DFT results

We ran r2SCAN on intermetallic Mn3Pd12Al (#123) and found that its magnetic moment per atom is 0.9 μB per atom. When manganese cobalt silicide (Mn3Co4Si) (#139) is calculated with r2SCAN, the magnetic moment per atom is 1.6 μB per atom. We ran r2SCAN on intermetallic Y3Mn2Ni7 (#166) and found that its magnetic moment per atom is 0.0 μB per atom. When intermetallic Fe2Bi3 (#167) is calculated with r2SCAN, the magnetic moment per atom is 0.0 μB per atom. We ran r2SCAN on intermetallic CrAl3 (#59) and found that its magnetic moment per atom is 0.0 μB per atom. When Ti5ZnSn3 (P63/mcm) is calculated with r2SCAN, the magnetic moment per atom is 0.0 μB per atom. We ran r2SCAN on intermetallic La3Fe4Al2 (#12) and found that its magnetic moment per atom is 0.0 μB per atom. When thallium magnesium vanadium fluoride (Tl2MgVF6) (#225) is calculated with r2SCAN+U, the magnetic moment per atom is 0.3 μB per atom. We ran r2SCAN+rVV10 on Rb2SrNpTe4 (P2/m) and found that its magnetic moment per atom is 0.0 μB per atom. We ran r2SCAN on gadolinium borate (#15) and found that its magnetic moment per atom is 0.0 μB per atom. Experimentally, it has a saturation moment per atom of 1.32 μB (powder, 2 K, magnetisation saturated in 9 T). When zirconium cobalt germanide (Zr5Co2Ge) (#140) is calculated with r2SCAN, the magnetic moment per atom is 0.0 μB per atom. When La2CuIrO6 (C2/m) is calculated with r2SCAN, the magnetic moment per atom is 0.0 μB per atom. We ran r2SCAN+rVV10 on cesium actinium neptunium selenide (Cs2AcNpSe4) (#10) and found that its magnetic moment per atom is 0.5 μB per atom. We ran r2SCAN on Mo1 Na1 O8 Pu1 Se1 (#82) and found that its magnetic moment per atom is 0.4 μB per atom. We ran r2SCAN on intermetallic La2Zn (#139) and found that its magnetic moment per atom is 0.3 μB per atom. When cesium lanthanum neptunium telluride (Cs3La2NpTe6) (#12) is calculated with r2SCAN+rVV10, the magnetic moment per atom is 0.3 μB per atom. When cesium cobalt gold iodide (Cs2CoAuI6) (#69) is calculated with r2SCAN+U+rVV10, the magnetic moment per atom is 0.0 μB per atom. We ran r2SCAN+U on TlMo6O17 (P-3m1) and found that its magnetic moment per atom is 0.0 μB per atom. We ran r2SCAN on YbFe4Ge2 (P42/mnm) and found that its magnetic moment per atom is 1.5 μB per atom. When strontium calcium bismuth oxide (Sr2Ca4Bi3O2) (#139) is calculated with r2SCAN+rVV10, the magnetic moment per atom is 0.0 μB per atom. When C24H16CoN10Se2 (P-1) is calculated with r2SCAN+rVV10, the magnetic moment per atom is 0.1 μB per atom. We ran r2SCAN on Gd2Be2GeSi (P-6m2) and found that its magnetic moment per atom is 2.5 μB per atom. When intermetallic CrFeNi3 (#12) is calculated with r2SCAN, the magnetic moment per atom is 0.0 μB per atom. We ran r2SCAN+U+rVV10 on cesium lithium vanadium chloride (Cs3LiV2Cl9) (#12) and found that its magnetic moment per atom is 0.0 μB per atom.